Calculated properties

We ran PBEsol on orthorhombic Co6PdPt5 in Immm and found that its volume is 12.9 Å³/atom.
We ran rMS-RPBEl on PtTeSe in P-3m1 (remark: doubtful: it includes the strain energy of another functional's geometry) and found that its energy of formation is -0.33 eV/atom.
We ran PET-OMat-S (machine-learned potential) on monoclinic CoPb2 in C2/m and found that its bulk modulus is 47 GPa.
When tetragonal Co2Ga2Y in I4/mmm is calculated with RPA@r2SCAN, the energy of formation is -0.42 eV/atom.
We ran PBEsol on Ir7Ni in Fm-3m (+3% uniaxial strain along [110], other dimensions held) and found that its net moment is 0.26 μB/atom.
When rhombohedral Al4C3 in R-3m (+2.25% shear strain between [0001] and [11-20]) is calculated with LDA (remark: doubtful), the mean electron mass is 0.36 m_e.
When Sc2MnNi3 in Cmmm is calculated with WC, the density of states within about 0.2 eV of the Fermi level is 0.711 states/eV per atom, the spin polarisation near the Fermi level is -23.63 % and the largest spin moment on one atom is 3.335 μB.
When Mn2Fe2Ni3 in R3m is calculated with MEAM (force field) (remark: without LO-TO splitting), the top optical phonon is 276 cm-1.
When trigonal Co2La9Sn3 in P-3m1 is calculated with PET-OMat-S (machine-learned potential) (remark: without LO-TO splitting), the top optical phonon is 170 cm-1.
When Ga7AlSe5S3 in P3m1 is calculated with PET-OMat-S+D3(BJ) (machine-learned potential), the volume is 23.4 Å³/atom.
We ran PBEsol on WN in I41md and found that its density of states within about 0.2 eV of the Fermi level is 0.373 states/eV per atom and its mean Fermi velocity is 5.937 10⁵ m/s.
When orthorhombic Ag5NiPt4 in Pmmm is calculated with LDA (remark: without LO-TO splitting), the top optical phonon is 224 cm-1.
We ran r2SCAN on monoclinic CuS in C2/m and found that its volume is 15.6 Å³/atom. As measured, CuS (P63/mmc) has a volume of 17.04 Å³/atom (diffraction).
We ran r2SCAN on monoclinic Ca2O8Si3 in C2/m (biaxially strained by -1% in the (001) plane) and found that its median energy of the optical transitions is 13.29 eV, its energy relative to the unstrained cell is 1.867 meV/atom and its mean in-plane stress, positive in tension is -2.590 GPa.
When Zn2OS in I-42d is calculated with r2SCAN, the mean electron mass is 0.18 m_e.
We ran PBEsol on hexagonal Ni3V4 in P6/mmm and found that its elastic constant C33 is 422.8 GPa, its elastic constant C44 is 109.5 GPa, its Poisson's ratio (Hill average) is 0.252, its longitudinal speed of sound in a polycrystal is 7.298 km/s, its transverse speed of sound in a polycrystal is 4.205 km/s and its elastic Debye temperature is 611.5 K.